BaCaTi$_2$O$_6$ (#225)
functional: LDA
ρ$_{calc}$: 5.220 g/cc
mean nearest-neighbor separation: 2.104 Å
a: 7.773 Å
average Ca-site bond length (12 nearest neighbors): 2.748 Å

ordered Mo$_{0.5}$W$_{0.5}$Co$_3$ (#187)
functional: PET-OMat-S (machine-learned potential)
incompressibility: 242 GPa

layered hexagonal AlN, at p = 10 GPa
functional: revPBE
V/N: 9.7 Å3/atom
lab value: AlN (P63mc) at ambient pressure: volume = 10.43 Å³/atom (diffraction)

TiTaRu$_2$ (#123)
functional: PBEsol
remark: doubtful: it includes the strain energy of another functional's geometry
formation enthalpy: -0.52 eV atom⁻¹

Cu$_2$InAlO$_4$ (#12), uniaxial strain ∥ [100]: -1%
functional: PBE
E(ε) − E(0): 1.039 meV per atom
axial stress under uniaxial loading (tensile positive): -2.673 GPa

ordered Sn$_{0.25}$Ge$_{0.75}$S (#12), (001) plane strained biaxially by -1%
functional: LDA
E(ε) − E(0): 1.844 meV per atom
mean in-plane stress (negative in compression): -1.437 GPa

Mo2Ga5 (P4/mbm)
functional: optB88-vdW
D(E) averaged from about 0.4 eV below to about 0.4 eV above E$_F$: 0.499 states/eV per atom

MgZn$_2$O$_3$ (#156), at p = 8 GPa
functional: HSE06@PBE
calculated bandgap: 3.22 eV
lab value: MgZn2O3 (alloy, P63mc): band gap = 3.99 eV (film, optical transmission)

rutile-type VF$_2$, (001) plane strained biaxially by +1%
functional: revPBE+U
orientationally averaged effective hole mass (harmonic average): 3.166 m0
maximum local spin moment: 2.518 μ_B

SrCdPF (P4/nmm)
functional: rVV10
V/N: 20.6 Å3/atom

Pt$_2$GaSb (#31)
functional: PBEsol
D(E) averaged from about 0.2 eV below to about 0.2 eV above E$_F$: 0.257 states/eV per atom

In$_3$Sb (#25)
functional: LDA
V/N: 25.6 Å3/atom

Sn3GeO8 (Cmmm)
functional: r2SCAN
Hill shear modulus: 109.2 GPa
VRH Young's modulus: 282.2 GPa
Poisson's ratio (Hill): 0.292
longitudinal wave velocity of the polycrystalline aggregate: 7.409 km/s
polycrystalline transverse sound velocity: 4.016 km/s

HfZrSn$_2$O$_8$ (#3)
functional: MACE-MPA-0 (machine-learned potential)
remark: without LO-TO splitting
top zone-centre optical mode: 713 cm^-1

KSb$_2$ (#12)
functional: LDA
formation enthalpy: -0.27 eV atom⁻¹

Ca2TiVO6 (P4/mmm)
functional: LDA+U
calculated bandgap: 0.00 eV

Mo$_4$S$_2$SeTe$_5$ (#156)
functional: rev-vdW-DF2
remark: without LO-TO splitting
top zone-centre optical mode: 385 cm^-1

TiNbGe$_2$Si$_2$ (#5)
functional: SevenNet-l3i5 (machine-learned potential)
lowest optical-branch frequency at the BZ center (negative for an imaginary mode): 122.9 cm^-1

LiNbS$_3$ (#161), (0001) plane strained biaxially by -1.5%
functional: PBE
effective mass of electrons: 0.66 m0

Ga$_3$PAs$_2$ (#25), (100) plane strained biaxially by +1%
functional: PBEsol
effective mass of electrons: 0.05 m0

HfZr$_2$TiO$_8$ (#21), ordering with C222 symmetry, 50% of pairs unlike
functional: r2SCAN
ρ$_{calc}$: 5.501 g/cc
mean nearest-neighbor separation: 2.009 Å
a: 5.577 Å
cell length b: 10.40 Å
unit-cell edge length c: 11.17 Å

WO$_3$ (#63), uniaxial strain ∥ [100]: -1%
functional: r2SCAN
E(ε) − E(0): 0.800 meV per atom
axial stress under uniaxial loading (tensile positive): -1.659 GPa

zinc blende CdTe
functional: PBE
calculated lowest direct bandgap: 0.685 eV
lab value: band gap = 1.56 eV (0 K)

PdNi (#164), (0001) in-plane biaxial strain of -3%, no out-of-plane cell relaxation
functional: revPBE
net magnetization: 0.48 Bohr magnetons per atom